Calculated properties

Formula & Symmetry & Case & experiment & Functional & Average volume per atom [Å3/atom] \\
\hline
GaS & Cmcm, no. 63 & - & GaS (P63/mmc): volume = 21.57 Å³/atom (diffraction) & rev-vdW-DF2 & 21.8 \\
Ga2Al3BAs6 & Cm, no. 8 & +1.2% biaxial strain in the (010) plane & - & DFT-PBEsol & 21.7 \\
TiSe2 & P63mc, no. 186 & +1.6% biaxial strain in the (0001) plane & unstrained TiSe2 (P-3m1): volume = 21.60 Å³/atom (diffraction) & r2SCAN+D3(BJ) & 22.7 \\
Fe2S3 & P21/m, no. 11 & - & - & DFT-PBEsol & 13.4 \\
ordered CdSe0.625S0.125Te0.25 & F222, no. 22 & - & - & PET-MAD-S 1.6 (machine-learned potential) & 24.0 \\
CdMoF6 & R-3, no. 148 & -1.6% biaxial strain in the (0001) plane & - & DFT-PBEsol & 15.0 \\
HgMg4S5 & I-4 & - & - & PET-OMat-S+D3(BJ) (machine-learned potential) & 22.9 \\
CuBiO2 & P21/m & - & - & MACE-MPA-0+D3(BJ) (machine-learned potential) & 16.0 \\
TiIrCu4 & F-43m, no. 216 & - & - & mBEEF & 12.2 \\
ordered Mg0.2Hg0.8Se0.2Te0.8 & Imm2, no. 44 & - & - & r2SCAN+rVV10 & 33.0 \\
CeN & Fm-3m, no. 225 & +0.5% biaxial strain in the (111) plane & unstrained CeN (Fm-3m): volume = 15.73 Å³/atom (diffraction) & DFT-r2SCAN & 16.1 \\
TiZnIn & P63/mmc, no. 194 & - & - & DFT-HSE06 & 17.6 \\